Calculated properties

SmN (Fm-3m, no. 225) by DFT-HSE06 (remark: doubtful: the run may have ended in a false, metastable or unconverged electronic or spin state) -> theoretical band gap 0.00 eV [experiment: SmN (Fm-3m): optical gap = 1.3 eV (give or take 0.1, at an unstated temperature, by optical reflection and transmission, on a polycrystalline film)]
(010)-oriented CoPTe surface (Pca21, no. 29), 17.4 Å thick layer by TM -> theoretical band gap 0.39 eV
Pt2CuAl (I4/mmm, no. 139) by optB88-vdW -> theoretical band gap 0.00 eV
(010)-oriented Ir5RhAl6 surface (Cmmm, no. 65), 6.3 Å thick layer by DFT-HSE06 -> theoretical band gap 0.00 eV
Zn2AgF5 (Cmcm) by DFT (LDA) -> theoretical band gap 1.15 eV
ZrNbTaAu2 (Cmcm, no. 63) by HSE12 -> theoretical band gap 0.00 eV
Pt4Cu3 (I4/mmm), (100) surface, 5.4 Å film by DFT-r2SCAN -> theoretical band gap 0.00 eV
RuH (Fm-3m), (110) surface, 7.0 Å film by HISS -> theoretical band gap 0.00 eV
Mg2PbS3, (11-20) slab, ca. 8 Å thick, in the ordered crystal's own setting, outermost Pb sites occupied by Sn by DFT-HSE06 -> theoretical band gap 2.26 eV
CoNi2, (001) slab, ≈10-Å-thick layer by HSE03 -> theoretical band gap 0.00 eV
(11-20)-oriented RaCa2Sb2 surface (P-3m1, no. 164), 10.3 Å thick layer by DFT-HSE06 -> theoretical band gap 1.66 eV
Ag3InTiSe4 (P-43m, no. 215) by M06-SX -> theoretical band gap 2.34 eV
Cu2CdGeSe4 (Pmn21) by DFT-PBEsol -> theoretical band gap 0.00 eV [experiment: band gap = 1.2 eV (wurtz-stannite, 300 K, direct)]
SrIn2N2 (P63/mmc) by BEEF-vdW -> theoretical band gap 0.30 eV
Ti3Ru2 (P4/mmm, no. 123) by vdW-DF2 -> theoretical band gap 0.00 eV
(100)-oriented TaRuCu2 surface (I4/mmm, no. 139), 7.3 Å thick layer by DFT-PBEsol -> theoretical band gap 0.00 eV
(0001)-oriented NbNi3 surface (P63/mmc, no. 194), 6.4 Å thick layer by HSE03 -> theoretical band gap 0.00 eV
HgGeSe (P21/m), (010) surface, 9.9 Å film by DFT (LDA) -> theoretical band gap 0.28 eV
Ba3ZnNi2O6 (C2) by DFT-r2SCAN -> theoretical band gap 1.11 eV
Mg2ScTiRh2Pt2 (P-42m, no. 111) by DFT-PBEsol -> theoretical band gap 0.00 eV
(11-20)-oriented TiNb3CN3 surface (R3m, no. 160), 6.2 Å thick layer by DFT-PBEsol -> theoretical band gap 0.00 eV
(100)-oriented TiS surface (I41md, no. 109), 11.2 Å thick layer by HISS -> theoretical band gap 0.43 eV
InGa5TeSe5 (Cm, no. 8), two-dimensional structure, 2-layer slab by HSE06+D3 -> theoretical band gap 2.11 eV
Ba3MnN3 (P63/m, no. 176) by r²SCAN+rVV10 -> theoretical band gap 0.00 eV